First-principles data

## MoTlOCl4 (C2)
HSE results
maximum local spin moment: 0.860 μB

## barium molybdenum fluoride BaMoF₆, (112̄0) surface slab, thickness: approx. 11 Å, indexing: ordered cell, substitution: H for outermost F
HSE results
maximum local spin moment: 1.781 μB

## BeHgS2 (I-42d), Ag substituting for Be, 1 in 8
mBJ results
maximum local spin moment: 0.195 μB

## C2 Cr2 Hf3 N3 (R3m)
HSE results
maximum local spin moment: 2.569 μB

## O8 Si1 Sn6 (F4̄3m), Bi-for-Si substitution (BiSi), 1/4 substitution
r²SCAN+rVV10 results
maximum local spin moment: 0.015 μB

## potassium lithium nickel fluoride K₂LiNiF₆ (Fm3̄m)
GGA-PBEsol results
maximum local spin moment: 0.804 μB

## CrIn2SbO8 (Cmmm)
r²SCAN results
maximum local spin moment: 1.077 μB

## manganese carbonate (MnCO₃) (P2/c), (001)-oriented surface, 11.6-Å-thick slab
r²SCAN+rVV10 results
remark: not the ground state
maximum local spin moment: 4.394 μB

## silica (SiO₂) (P1̄), Pt-for-Si substitution (PtSi) (site 1 of 2), 1/12 substitution
r²SCAN results
remark: doubtful: two programs disagree under PBEsol
maximum local spin moment: 0.951 μB

## RbCr5S8 (C2/m)
SOGGA11 results
maximum local spin moment: 2.815 μB

## SrCuCrAs2 (I-4m2), (100) surface, 4.0 Å film
HSE results
maximum local spin moment: 3.472 μB

## beta-gallium nitride, Cl-for-N substitution (ClN), 1/16 substitution
DFT-LDA results
maximum local spin moment: 0.000 μB

## potassium gadolinium palladium oxide KGdPdO₃ (C2/m), (100)-oriented surface, 12.5-Å-thick slab
GGA-PBEsol results
maximum local spin moment: 6.835 μB

## Co3Si (Pm-3m), (311) surface, 10.4 Å film
r²SCAN results
maximum local spin moment: 1.831 μB

## dicalcium manganate (Ca₂MnO₄), (010) surface slab, thickness: approx. 14 Å, indexing: ordered cell, substitution: Pb for outermost Ca
HSEsol results
maximum local spin moment: 2.836 μB

## CuFeBr3I (P1)
GGA-PBEsol results
maximum local spin moment: 3.509 μB

## Rh-Co-Al compound RhCo₃Al₄ (P4/mmm), neutral H at an interstitial site (Hᵢ), supercell of 32 atoms
SOGGA11 results
maximum local spin moment: 0.029 μB

## double perovskite La₂MnNiO₆ (P2₁/c), (010)-oriented surface, 10.8-Å-thick slab
HSE results
maximum local spin moment: 2.808 μB

## trirutile WV₂O₆
HSEsol results
maximum local spin moment: 1.620 μB
experiment: ordered moment = 0.9 μB (for V, neutron powder diffraction)

## xenotime-type holmium arsenate, (110)-oriented surface, 5.0-Å-thick slab
HSE results
maximum local spin moment: 3.945 μB

## chromium antimony trisulfide (CrSbS₃) (Pnma), (001)-oriented surface, 18.8-Å-thick slab
DFT-LDA results
maximum local spin moment: 3.272 μB

## double perovskite Ca₂CrSbO₆, (010)-oriented surface, 8.3-Å-thick slab
GGA-PBEsol results
maximum local spin moment: 1.742 μB

## calcium manganese fluoride CaMnF₆ (C2/m)
r²SCAN+rVV10 results
remark: doubtful: it relaxed to a cell whose proportions differ from the given one's by over 8%
maximum local spin moment: 2.560 μB

## Fe4ZnGa (C2/m), (110) surface, 14.0 Å film
HSE results
remark: doubtful: the result may have an error that comes from the set-up or the analysis
maximum local spin moment: 3.077 μB